defect chalcopyrite ZnGa2Se4, on the r2SCAN structure by r2SCAN with independent particles and HSE06's gap, where absorption reaches 1 per μm => calculated optical gap 2.55 eV; vs measured: band gap 2.2 eV (defect chalcopyrite, 298 K, approximate)
Ca10Ge16B6O51 [Pba2] by vdW-DF3-opt2 => calculated minimum direct band gap 3.03 eV
FeGa3 [P42/mnm] by r2SCAN0 => calculated minimum direct band gap 2.37 eV
pyrochlore Sn2Ta2O7 by B3LYP => calculated minimum direct band gap 2.96 eV
B1 AgF by DFT-HSE06 => calculated VBM–CBM gap 1.49 eV; vs measured: band gap 2.8 eV
orthorhombic Sb2Se3 [Pnma] by RPBE (remark: it relaxed far from the starting structure) => mean atomic volume 39.5 Å³ per atom; vs measured: volume 26.92 Å³/atom (diffraction)
KIO4 [I41/a] by B3LYP => a-axis lattice constant 5.859 Å, lattice constant c 12.874 Å; vs measured: a = 5.734, c = 12.655 Å (tetragonal)
AgTe [Pnma] by vdW-DF2 (remark: it relaxed far from the starting structure) => mean atomic volume 31.8 Å³ per atom; vs measured: volume 25.74 Å³/atom (diffraction)